{"compound": "BiTaTe4", "space_group": "No. 187", "method": "rev-vdW-DF2", "a-axis length [Å]": 3.760, "c-axis lattice parameter [Å]": 14.70, "D_calc [g/cm^3]": 8.306, "mean nearest-neighbour (NN) spacing [Å]": 2.979, "shortest Bi–neighbor distance in the first coordination shell [Å]": 3.136, "maximum distance from Bi to its first-shell neighbors [Å]": 3.136}
{"compound": "MgCdCu4Si2Se8", "space_group": "No. 6", "system": "+2% isotropic strain within the (001) plane", "method": "GGA-PBEsol", "me* [m_0]": 0.08}
{"compound": "Ge5SiP6", "system": "ultrathin sheet", "method": "GGA-PBE", "calculated minimum direct band gap [eV]": 1.831}
{"compound": "ordered Ge1.5Si1.5N4", "space_group": "No. 5", "system": "-1.2% [001] uniaxial strain", "method": "LDA", "me* [m_0]": 0.45}
{"compound": "Na4Rh2HgSi", "space_group": "R3m", "method": "GGA-PBEsol", "density of states within about 0.2 eV of the Fermi energy [states/eV per atom]": 0.413}
{"compound": "galena (PbS)", "system": "+3.6% [111] uniaxial strain", "method": "GGA-PBE", "a-axis length [Å]": 6.035, "D_calc [g/cm^3]": 7.240, "mean nearest-neighbour (NN) spacing [Å]": 3.018, "shortest S–neighbor distance in the first coordination shell [Å]": 3.018, "maximum distance from S to its first-shell neighbors [Å]": 3.018, "average Poisson strain [%]": -1.144, "observed": "unstrained PbS (Fm-3m): density 7.5 g/cm³ (300 K); unstrained PbS (galena, Fm-3m): a = 5.936 Å"}
{"compound": "HfPtCl6", "space_group": "No. 149", "system": "at 3 GPa", "method": "r²SCAN+rVV10", "density of states within about 0.2 eV of the Fermi energy [states/eV per atom]": 0.815}
{"compound": "PbSnSeTe", "space_group": "No. 123", "system": "-1.5% isotropic strain within the (001) plane", "method": "GGA-PBEsol", "strain-induced change in total energy [meV per atom]": 6.326, "average of the two in-plane principal stresses (tension taken as positive) [GPa]": -2.287}
{"compound": "Pb2TiSnO6", "space_group": "No. 25", "method": "r²SCAN", "remark": "doubtful: it includes the strain energy of another functional's geometry", "formation energy from the elements [eV per atom]": -2.08}
{"compound": "Cu2GaAlO4", "space_group": "No. 164", "method": "revPBE", "calculated minimum direct band gap [eV]": 2.184}
{"compound": "Ir2RhNiAl4", "space_group": "No. 99", "method": "SevenNet-0 (machine-learned potential)", "remark": "without LO-TO splitting", "maximum zone-center phonon frequency (no LO-TO splitting) [cm^-1]": 403}
{"compound": "BaSrTa2O6", "space_group": "No. 38", "system": "+2.4% [100] uniaxial strain", "method": "LAK", "remark": "doubtful: it includes the strain energy of another functional's geometry", "strain-induced change in total energy [meV per atom]": 5.617}
{"compound": "CoNiSi4", "space_group": "No. 166", "system": "at 2.5 GPa", "method": "r²SCAN", "calculated band-gap energy [eV]": 0.00}
{"compound": "Mg2CdZn2O5", "space_group": "R3m", "system": "+1.5% uniaxial strain along [0001]", "method": "mBJ", "directionally averaged hole effective mass (harmonic mean) [m_0]": 1.397}
{"compound": "ordered ZnSe0.5Te0.5", "space_group": "No. 115", "system": "+0.5% isotropic strain within the (100) plane", "method": "GGA-PBEsol", "atomic volume [Å³ per atom]": 25.2}
{"compound": "Sc4Mn3Ga16", "space_group": "No. 123", "method": "GGA-PBE", "formation energy from the elements [eV per atom]": -0.36}
{"compound": "2H-AlP", "system": "+1% [1-100] uniaxial strain", "method": "GW (G0W0 from PBE)", "calculated minimum direct band gap [eV]": 3.228, "observed": "unstrained AlP (F-43m): smallest direct gap 3.55 eV (300 K)"}
{"compound": "Li2MgMn3O8", "space_group": "No. 166", "method": "rSCAN", "largest atomic spin magnetic moment [μ_B]": 2.882, "observed": "Li2MgMn3O8 (cation-ordered cubic spinel, P4332): ordered moment 3 μB (powder, for Mn, 1.8 K, SQUID magnetisation isotherm up to 7 T)"}
{"compound": "Ca2TeSe", "space_group": "P4/mmm", "method": "HSE06", "calculated minimum direct band gap [eV]": 2.368}
{"compound": "IrWO5", "space_group": "No. 38", "system": "[010] axis strained by +2%, remaining dimensions unchanged", "method": "GGA-PBEsol", "density of states within about 0.2 eV of the Fermi energy [states/eV per atom]": 0.260, "strain-induced change in total energy [meV per atom]": 6.775, "uniaxial stress σ (positive in tension) [GPa]": 7.977}
{"compound": "InGa3O6", "space_group": "R32", "method": "PBE+D3(BJ)", "remark": "doubtful: it includes the strain energy of another functional's geometry", "energy relative to the R3 ordering [meV per atom]": 27.32}
{"compound": "CrSBr", "system": "ultrathin sheet, uniaxial strain εyy = +1.2%, y in-plane and ⊥ shortest lattice vector", "method": "MS2", "E_vac − E_CBM [eV]": 5.06}
{"compound": "BeO", "space_group": "F-43m", "method": "GGA-PBEsol", "D_calc [g/cm^3]": 3.019, "mean nearest-neighbour (NN) spacing [Å]": 1.647, "a-axis length [Å]": 3.803, "average nearest-neighbor distance at the 4-coordinate Be site [Å]": 1.647, "observed": "BeO (P63mc): density 3 g/cm³ (fiber)"}
{"compound": "Sr2OF2", "space_group": "No. 65", "method": "GGA-PBE", "remark": "doubtful", "directionally averaged hole effective mass (harmonic mean) [m_0]": 3.280}